- TiNbAlC (P-6m2): WC D(E) averaged from about 0.2 eV below to about 0.2 eV above EF 0.340 states/eV per atom
- Heusler LuCu2In: PBE volume 18 Å3/atom; vs expt.: volume 17.24 Å³/atom (diffraction)